- ordered Mg₀.₅Zn₀.₅O (No. 166), [0001] axis strained uniaxially by -1.2%: GW (G₀W₀@PBE) calculated band gap 4.27 eV; vs experimental value: Mg0.5Zn0.5O (alloy): band gap = 4.5 eV (film, metastable solid solution)
- Sn3SiGe4 (R3), +2% biaxial strain in the (0001) plane: PBEsol calculated band gap 0.00 eV
- tantalum vanadium selenide TaVSe₅ (No. 25): PET-MAD-S 1.6 (machine-learned potential) shear modulus (Hill average) 4.93 GPa, Young's modulus (Hill average) 13.27 GPa, Poisson's ratio (Hill average) 0.345, longitudinal speed of sound in a polycrystal 2.116 km/s, transverse speed of sound in a polycrystal 1.028 km/s, elastic Debye temperature 108.5 K
- pyrite PdSe₂: PBEsol density of states within about 0.4 eV of the Fermi level 0.583 states/eV per atom
- Bi₃Te₂Se (No. 156), -2.4% biaxial strain parallel to (0001): PBEsol+D3 (remark: doubtful: the gap is so narrow that the bands may be crossed or inverted) calculated smallest direct gap 0.282 eV
- CdZn₅SeTe₅ (No. 156), +2.4% biaxial strain parallel to (11-20): PBEsol lattice constant a 4.332 Å, lattice constant c 21.71 Å, density 5.560 g/cm³, mean distance to the nearest neighbour 2.621 Å, shortest distance from Cd to its first shell of neighbours 2.768 Å, longest distance from Cd to its first shell of neighbours 2.831 Å
- intermetallic CoCu (No. 187): PW91 magnetic moment 0.83 μB per atom
- CaZnAsI (No. 160): PBE elastic constant C11 76.74 GPa, elastic constant C12 19.09 GPa, elastic constant C13 0.05 GPa, elastic constant C33 3.32 GPa, elastic constant C44 0.05 GPa
- ordered Sc₀.₅In₀.₅N (No. 227): PBE electron effective mass 0.24 electron masses
- rubidium cobalt zinc fluoride Rb₃Co₂ZnF₉ (No. 8): PBE+U formation energy -2.70 eV per atom
- ordered InAs₀.₂₅P₀.₇₅ (No. 215): RPBE volume 28.3 Å³ per atom
- In₃AlP₃As (No. 39): PET-OMAD-S (machine-learned potential) volume 24.7 Å³ per atom
- AgAlSSe (Cc), -1.5% biaxial strain in the (010) plane: MACE-MPA-0 (machine-learned potential) energy relative to the unstrained cell 2.562 meV/atom, mean in-plane stress, positive in tension -1.148 GPa
- ordered Ga₀.₂Al₀.₈P (No. 44), [010] axis strained uniaxially by -1%: r²SCAN lattice constant a 3.872 Å, lattice constant b 19.16 Å, lattice constant c 5.497 Å, density 2.707 g/cm³, mean distance to the nearest neighbour 2.362 Å, shortest distance from Ga to its first shell of neighbours 2.361 Å
- Na₅InSe₂S₂ (No. 4), [001] axis strained uniaxially by -1%: PBEsol longest distance from Na to its first shell of neighbours 3.704 Å, mean transverse strain 0.431 %
- cadmium vanadium oxide CdVO₃ (No. 63), relaxed from Cmc2_1: r²SCAN density 4.307 g/cm³, mean distance to the nearest neighbour 1.867 Å, lattice constant a 5.535 Å, lattice constant b 11.09 Å, lattice constant c 5.312 Å, shortest distance from Cd to another atom 2.128 Å
- lead niobium hafnium oxide Pb₂NbHfO₆ (No. 123): SevenNet-l3i5 (machine-learned potential) lowest optical phonon at the zone centre (negative if imaginary) -82.76 cm⁻¹
- ordered Cd₀.₈Hg₀.₂S (No. 44), +3% biaxial strain parallel to (001): PET-MAD-S 1.6+D3(BJ) (machine-learned potential) (remark: without LO-TO splitting) highest zone-center phonon 292 cm⁻¹
- platinum sulfide PtS₂ (No. 164), [1-100] axis strained uniaxially by +2%: MACE-MPA-0+D3(BJ) (machine-learned potential) (remark: doubtful: it relaxed to a cell whose proportions differ from the given one's by over 8%; without LO-TO splitting) highest zone-center phonon 322 cm⁻¹; vs experimental value: PtS2 (P-3m1): highest zone-centre phonon = 343 cm⁻¹ (film, Raman)
- niobium ruthenium oxide NbRu₃O₈ (No. 65), +1% biaxial strain parallel to (100): PBE lattice constant a 6.650 Å, lattice constant b 6.853 Å, lattice constant c 5.880 Å, density 6.496 g/cm³, mean distance to the nearest neighbour 1.974 Å, shortest distance from O to its first shell of neighbours 1.894 Å
- CdSiN₂ (No. 160), at the lattice parameters of ZnSiN₂: PBE mean distance to the nearest neighbour 1.772 Å, mean distance from the Cd site to its 4 nearest neighbours 2.073 Å
- sodium bromide NaBr (No. 221): AM05 volume 25.3 Å³ per atom; vs experimental value: NaBr (Fm-3m): volume = 26.65 Å³/atom (305 K, diffraction)
- ordered Sn₀.₁₂₅Si₀.₈₇₅ (No. 115), at the lattice parameters of GeSi₇: SevenNet-0 (machine-learned potential) bulk modulus 103 GPa
- AlB2-type HfB₂ (No. 191): LDA density of states within about 0.2 eV of the Fermi level 0.098 states/eV per atom